First-principles data

GGA-PBEsol run on alpha-Tl (remark: without LO-TO splitting) finished: ω_max(Γ) = 90 1/cm
GGA-PBEsol run on tetragonal RhCuAg2 (space group P4/mmm, tetragonal) (remark: without LO-TO splitting) finished: ω_max(Γ) = 217 1/cm
GGA-PBEsol run on CsCl-type RuSi (space group Pm-3m, cubic), uniaxial strain ∥ [110]: -1.5% (remark: without LO-TO splitting) finished: ω_max(Γ) = 269 1/cm
r²SCAN run on cubic Mo3Ni (space group Pm-3m, cubic) (remark: without LO-TO splitting) finished: ω_max(Γ) = 267 1/cm
GGA-PBEsol run on rocksalt LiF, biaxial ε∥ = -2%, (111) plane (remark: without LO-TO splitting) finished: ω_max(Γ) = 343 1/cm; vs expt.: unstrained LiF (Fm-3m): highest zone-centre phonon 305.2 cm⁻¹
GGA-PBEsol run on NaYS2 (space group R-3m), at 0.5 GPa (remark: without LO-TO splitting) finished: ω_max(Γ) = 274 1/cm; vs expt.: NaYS2 (R-3m) at ambient pressure: highest zone-centre phonon 279 cm⁻¹ (powder, Raman)
GGA-PBEsol run on tetragonal RuRhAl2 (space group P4/mmm, tetragonal) (remark: without LO-TO splitting) finished: ω_max(Γ) = 355 1/cm
GGA-PBEsol run on rocksalt ScS (space group Fm-3m, cubic) (remark: without LO-TO splitting) finished: ω_max(Γ) = 326 1/cm
PET-OMAD-S (machine-learned potential) run on cubic YCdPb (space group F-43m, cubic) (remark: without LO-TO splitting) finished: ω_max(Γ) = 148 1/cm
PET-OMat-S (machine-learned potential) run on RuIrCuPt (space group P4mm) (remark: without LO-TO splitting) finished: ω_max(Γ) = 233 1/cm
GGA-PBEsol run on L12 YPt3 (space group Pm-3m), +1% biaxial strain in the (001) plane (remark: without LO-TO splitting) finished: ω_max(Γ) = 202 1/cm
GGA-PBEsol run on tetragonal CaC2 (space group I4/mmm, tetragonal), biaxial ε∥ = +2.4%, (100) plane (remark: without LO-TO splitting) finished: ω_max(Γ) = 1856 1/cm; vs expt.: unstrained CaC2 (I4/mmm): highest zone-centre phonon 1864 cm⁻¹ (powder, Raman at room temperature)
PET-OMAD-S (machine-learned potential) run on rhombohedral MgCdSe2 (space group R-3m, rhombohedral) (remark: without LO-TO splitting) finished: ω_max(Γ) = 243 1/cm
GGA-PBEsol run on RbLuSe2 (space group R-3m) (remark: without LO-TO splitting) finished: ω_max(Γ) = 174 1/cm
GGA-PBEsol run on trigonal Al3PAs2 (space group P3m1, trigonal) (remark: without LO-TO splitting) finished: ω_max(Γ) = 426 1/cm
GGA-PBE run on rocksalt LiBr (space group Fm-3m, cubic) (remark: without LO-TO splitting) finished: ω_max(Γ) = 142 1/cm; vs expt.: LiBr (Fm-3m): highest zone-centre phonon 171 cm⁻¹ (film, 295 K, far-infrared transmission minimum)